## ordered In0.4Ga0.4Al0.2Sb (Imm2, #44), biaxial ε∥ = +3%, (001) plane
HSE06 hybrid DFT results
remark: doubtful: the step to a band edge, which was taken from another method's bands, may not hold here
calculated band-gap energy: 0.0 eV

## zinc-blende ZnS (F-43m), -0.5% biaxial strain in the (111) plane
mBJ results
calculated band-gap energy: 3.8 eV
observed: unstrained ZnS (zinc blende, F-43m): band gap 3.7 eV

## PbFCl-type YOCl, biaxial ε∥ = +3%, (001) plane
DFT (PBE) results
calculated band-gap energy: 4.9 eV

## willemite-II Si3N4
HSE06@PBE results
calculated band-gap energy: 5.6 eV
observed: Si3N4 (amorphous): band gap 5.0 eV (stoichiometric)

## ordered Hf0.5Zr0.5O2 (P-4m2, #115), (001) plane strained biaxially by +2.4%, remaining dimensions unchanged
DFT (PBEsol) results
calculated band-gap energy: 3.8 eV

## Pd1 Sb1 (P63/mmc, #194), wurtzite input cell
SCAN results
calculated band-gap energy: 0.0 eV
observed: Pd1 Sb1 (B8_1, P63/mmc): band gap 0 eV (a metal, no gap)

## ordered Ge0.5Si0.5O2 (P63, #173), biaxial ε∥ = -1.5%, (0001) plane
DFT (PBE) results
calculated band-gap energy: 4.2 eV

## Al2 Lu1 O6 Y1 (P4/mmm, #123)
HSE06@PBE results
calculated band-gap energy: 4.8 eV

## Al3 Co2 Sm1 (P6/mmm, #191), biaxial ε∥ = +1%, (0001) plane
DFT (PBEsol) results
calculated band-gap energy: 0.0 eV

## α-AlH3, at a pressure of 1.5 GPa
HSE06@PBE results
calculated band-gap energy: 3.6 eV
observed: AlH3 (R-3c) at ambient pressure: optical gap 3.72 eV (powder, UV-vis diffuse reflectance absorption edge)

## Bi1 Ga2 La1 O6 (I-42m, #121)
HSE06 hybrid DFT results
calculated band-gap energy: 3.6 eV

## ordered RbKSe1.5S1.5 (Cm, #8)
DFT (PBE) results
calculated band-gap energy: 0.8 eV

## WMoSe4 (P-6m2)
PBE0@PBE results
calculated band-gap energy: 2.0 eV
observed: Mo0.5W0.5Se2 (monolayer, P63/mmc): optical gap 1.65 eV (monolayer, 12 K, photoluminescence)

## In3 N8 V3 (Pm, #6), biaxial ε∥ = +1.2%, (001) plane
DFT (PBE) results
calculated band-gap energy: 1.3 eV

## HfZrSi2O8 (P2)
r2SCAN0 results
calculated band-gap energy: 6.5 eV

## macedonite (PbTiO3), +2.4% strain along [110], no Poisson relaxation
AM05 results
remark: doubtful: it relaxed to a cell whose proportions differ from the given one's by over 8%
calculated band-gap energy: 1.8 eV